[DFT-PBEsol] tetragonal Tl2TeCl4I2 (I4/m): V/N = 31.8 Å3/atom
[vdW-DF-cx] trigonal LiRhSe2 (P-3m1), at 4 GPa: V/N = 17.1 Å3/atom
[DFT-PBEsol] Ag2V2TiSe6 (P-31m): V/N = 19.8 Å3/atom
[DFT-r2SCAN] orthorhombic RbAlS2 (Immm): V/N = 28.9 Å3/atom
[r2SCAN-L] tetragonal CeIrAl4Ga2 (P4/mmm), at 6 GPa: V/N = 17.3 Å3/atom
[GFN1-xTB (tight binding)] Ru (Im-3m): V/N = 15.2 Å3/atom; vs lab value: Ru (P63/mmc): volume = 13.57 Å³/atom (diffraction)
[DFT-r2SCAN] tetragonal Ti2IrPtCu2Al2 (P-4m2): V/N = 14.1 Å3/atom
[HSE06+D3] monoclinic InGaAlTe3 (Cm), +2.4% biaxial strain in the (001) plane: V/N = 34.3 Å3/atom
[PET-MAD-S 1.6+D3(BJ) (machine-learned potential)] triclinic C4H6N4O3S2 (P-1): V/N = 10.5 Å3/atom; vs lab value: volume = 10.81 Å³/atom (100 K, diffraction)
[SevenNet-0 (machine-learned potential)] orthorhombic YPtNi3Pd (Imma): V/N = 15.4 Å3/atom
[WC] Ti4Si3Ge (P2/m), +3% uniaxial strain along [100]: V/N = 14.9 Å3/atom
[rev-vdW-DF2] monoclinic ordered Zr0.5Hf0.5Se2 (P2/m): V/N = 25.0 Å3/atom